| Compound | Symmetry | Case | Method | Remark | Result | observed |
|---|---|---|---|---|---|---|
| (001) Ga2Mg5Rh4 surface | P-1, No. 2 | 22.4 Å film | DFT-LDA | - | work function φ 4.2 eV | - |
| marcasite-type As2Ni | - | - | r2SCAN+rVV10 | - | DOS near E_F (about ±0.2 eV) 0.377 states/eV per atom | - |
| FeIn3 | P42/mnm, No. 136 | - | PET-OMat-S (machine-learned potential) | - | E_form 0.0 eV atom⁻¹ | - |
| SrRhGa3 | I4mm | (100) surface, 6.5 Å film | HSEsol | - | calculated band-gap energy 0.0 eV | - |
| Ca2CrNbO6 | P21/c, No. 14 | - | r²SCAN | not the ground state | calculated largest eigenvalue gap in the neighborhood of the Fermi level 1.835 eV; calculated electronic gap between occupied and empty levels 1.835 eV | - |
| Ge3Y5 | P63/mcm, No. 193 | Hf_{Y} defect (8-fold site), 1 in 20 | GGA-PBEsol | - | DOS near E_F (about ±0.4 eV) 0.684 states/eV per atom | - |
| ScSe | P-6m2 | Br substituting for Se, 1 in 18 | HSE | - | DOS near E_F (about ±0.4 eV) 0.857 states/eV per atom | - |
| (010) Mg5Rh6V surface | Cmmm, No. 65 | 12.9 Å film | GGA-PBEsol | - | calculated band-gap energy 0.0 eV | - |
| Ni3Al2 | Fdd2 | Pt substituting for Ni (site 1 of 2), 1 in 18 | HSE | doubtful: it includes the strain energy of another functional's geometry | substitution energy E_sub -0.8 eV | - |
| Co3Sc2Si | P63/mmc, No. 194 | In_{Si} defect, 1 in 6 | r2SCAN+rVV10 | - | substitution energy E_sub 2.4 eV | - |
| InSc7 | Fm-3m, No. 225 | V_{Sc}^0 defect (next to 12 Sc), 32-atom cell, Sc-rich | GGA-PBEsol | - | E_form 2.3 eV | - |
| Co4MgSc2Zn | Amm2, No. 38 | - | r²SCAN | doubtful: the cells may be in different spin or electronic states, so their differences needn't come from the stated change | E_form 0.0 eV atom⁻¹ | - |
| AgGe4Ir3Sr2 | C222, No. 21 | V_{Ir}^0 defect (4-fold site), 30-atom cell | r²SCAN | - | DOS near E_F (about ±0.4 eV) 0.542 states/eV per atom | - |
| AlCo2Ge2 | P-3m1, No. 164 | - | GGA-PBEsol | - | DOS near E_F (about ±0.4 eV) 0.428 states/eV per atom | - |
| (001) GaK surface | Pnma, No. 62 | 12.7 Å film | GGA-PBEsol | - | work function φ 2.5 eV | - |
| (100) ClO3ScSr2 surface | P4/nmm, No. 129 | 10.2 Å film | MACE-MPA-0 (machine-learned potential) | - | surface formation energy 0.7 J m⁻² | - |
| Cu3InSe4 | I-42m | (100) surface, 5.6 Å film | r2SCAN+D4 | - | VBM depth below vacuum 5.1 eV | - |
| BrCl2Rb | P63/mmc, No. 194 | V_{Br}^0 defect, 32-atom cell, from the pure elements | r²SCAN | - | E_form 1.7 eV | - |
| BiNa3O4 | I4/mmm, No. 139 | - | HSE | - | calculated band-gap energy 2.3 eV | BiNa3O4 (monoclinic, P2/c): band gap = 2.61 eV (powder) |
| (010) C4Hf5N surface | Immm, No. 71 | 4.6 Å film | r²SCAN | - | average nearest-neighbor distance ⟨d_NN⟩ 2.201 Å; film thickness measured between the outermost atomic centers 2.300 Å; shortest interatomic contact 2.163 Å | - |
| Ga3In4Sb7 | R3, No. 146 | Sb_{i}^0 defect, 28-atom cell, from the pure elements | DFT-LDA | doubtful: it includes the strain energy of another functional's geometry | E_form 2.3 eV | - |
| Ag4Cu | I4/m, No. 87 | - | DFT-LDA | - | DOS near E_F (about ±0.2 eV) 0.275 states/eV per atom | - |
| Pt3SnSr2 | R-3m, No. 166 | Pt_{i}^0 defect, 24-atom cell, from the pure elements | MACE-MPA-0 (machine-learned potential) | - | E_form 2.7 eV | - |
| CsKMg2Sb2 | P4mm, No. 99 | - | HSE | - | calculated largest eigenvalue gap in the neighborhood of the Fermi level 1.607 eV; calculated electronic gap between occupied and empty levels 1.607 eV | - |